First-principles data

We ran CAM-B3LYP on BaV2O5(SeO3) in Pnma (geometry optimized with r2SCAN) and found that its computed VBM–CBM gap is 6.35 eV. In the lab, it shows a band gap of 2.13 eV (powder, UV-vis diffuse reflectance).